Computed values

Experimentally, unstrained SrSiO3 (C2/c) has a volume of 14.87 Å³/atom (293 K, diffraction).
Task: estimate the PET-OMat-S (machine-learned potential) result for alpha-SrSiO3 (ε_[010] = +1.2%, uniaxial).
Answer: cell volume per atom 15.5 Å^3/atom

Q: What does DFT-HSE06 give for CdAs2 (No. 98) (-1% biaxial strain parallel to (110))?
A: The cell volume per atom is 25.1 Å^3/atom.

Q: What does SevenNet-l3i5 (machine-learned potential) give for BiSnCu (No. 166) (pressurized to 1.5 GPa)?
A: The cell volume per atom is 24.3 Å^3/atom.

When CO2 (Pa-3) is measured, the volume is 14.82 Å³/atom (150 K, diffraction).
Task: estimate the PET-MAD-S 1.6+D3(BJ) (machine-learned potential) result for CO2 (No. 60).
Answer: cell volume per atom 14.5 Å^3/atom

Q: What does DFT-PBEsol give for Ni6PdCo (No. 187)?
A: The cell volume per atom is 11.0 Å^3/atom.

Task: estimate the mBEEF result for ZnHg3S2Se2 (No. 35) (ε_[100] = -3%, uniaxial).
Answer: cell volume per atom 25.7 Å^3/atom

Task: estimate the DFT-r2SCAN result for VRe3S4Te4 (No. 160).
Answer: cell volume per atom 21.7 Å^3/atom

Task: estimate the DFT-r2SCAN result for AuPt5 (No. 123).
Answer: cell volume per atom 15.6 Å^3/atom

Task: estimate the DFT (LDA) result for CTe2 (No. 72).
Answer: cell volume per atom 28.4 Å^3/atom

Task: estimate the DFT-HSE06 result for ordered Sn0.75Si0.25 (No. 122).
Answer: cell volume per atom 24.4 Å^3/atom

Q: What does MACE-MPA-0 (machine-learned potential) give for Nb2Co2GeTi (Pmc21)?
A: The cell volume per atom is 14.6 Å^3/atom.

In the lab, unstrained V4GaS8 (F-43m) shows a volume of 17.34 Å³/atom (diffraction).
Task: estimate the DFT-r2SCAN result for V4GaS8 (F-43m) (+0.75% biaxial strain in the (001) plane).
Answer: cell volume per atom 17.4 Å^3/atom

Q: What does rev-vdW-DF2 give for NbHf2S5Te (No. 8)?
A: The cell volume per atom is 22.4 Å^3/atom.

In experiments on FeSO4 (Pnma), the volume is 11.81 Å³/atom (293 K, diffraction).
Q: What does SevenNet-0 (machine-learned potential) give for FeSO4 (No. 15)?
A: The cell volume per atom is 14.9 Å^3/atom.

Q: What does DFT-r2SCAN give for Sr6N2BiP (Fm-3m)?
A: The cell volume per atom is 27.3 Å^3/atom.

In experiments on PdMn (P4/mmm) at ambient pressure, the volume is 14.84 Å³/atom (diffraction).
Task: estimate the OFR2 result for PdMn (No. 123) (pressurized to 12 GPa) (remark: not the ground state).
Answer: cell volume per atom 13.6 Å^3/atom

Task: estimate the DFT-r2SCAN result for FeCr2N (No. 194).
Answer: cell volume per atom 9.5 Å^3/atom

Q: What does GAM give for InAl5Ag12 (No. 189)?
A: The cell volume per atom is 17.8 Å^3/atom.

Q: What does GAM give for Bi2TeO6 (Cmce) (-1% biaxial strain in the (100) plane)?
A: The cell volume per atom is 13.9 Å^3/atom.

Q: What does r2SCAN+rVV10 give for GePS (No. 12)?
A: The cell volume per atom is 22.4 Å^3/atom.

Q: What does DFT-PBEsol give for SnV (No. 191) (+1% biaxial strain parallel to (10-10))?
A: The cell volume per atom is 19.5 Å^3/atom.

Q: What does PBEsol+D3(BJ) give for C8H6Se2 (No. 14) (pressurized to 3 GPa)?
A: The cell volume per atom is 9.8 Å^3/atom.

Q: What does r2SCAN+rVV10 give for AlMn3B4 (No. 47) (-2% biaxial strain parallel to (001)) (remark: doubtful)?
A: The cell volume per atom is 8.6 Å^3/atom.

Task: estimate the DFT-PBEsol result for ZnPdRhTa (No. 119).
Answer: cell volume per atom 14.5 Å^3/atom

Q: What does DFT-PBEsol give for Co6PtMn5 (No. 65)?
A: The cell volume per atom is 11.4 Å^3/atom.

Q: What does PET-MAD-S 1.6 (machine-learned potential) give for ordered Ga0.4Al0.6P (No. 160) (ε_[11-20] = +3.6%, uniaxial)?
A: The cell volume per atom is 20.8 Å^3/atom.

As measured, CePd2In (P63/mmc) has a volume of 21.32 Å³/atom (diffraction).
Task: estimate the AM05 result for CePd2In (Fm-3m).
Answer: cell volume per atom 19.6 Å^3/atom

Task: estimate the SevenNet-0 (machine-learned potential) result for Mg4ScAlO7 (P63/mmc).
Answer: cell volume per atom 11.6 Å^3/atom

Q: What does DFT-r2SCAN give for Sn2In6Ag2AuCu5 (No. 42) (+1.2% biaxial strain parallel to (010))?
A: The cell volume per atom is 19.3 Å^3/atom.

Task: estimate the SevenNet-0+D3(BJ) (machine-learned potential) result for CdZn2S3 (No. 36).
Answer: cell volume per atom 21.2 Å^3/atom

Task: estimate the rVV10 result for Sb4TeSe3Cl4 (No. 156) (-1.6% biaxial strain parallel to (0001)).
Answer: cell volume per atom 29.1 Å^3/atom

Q: What does DFT-PBEsol give for In2BiTe (P4/mmm)?
A: The cell volume per atom is 29.5 Å^3/atom.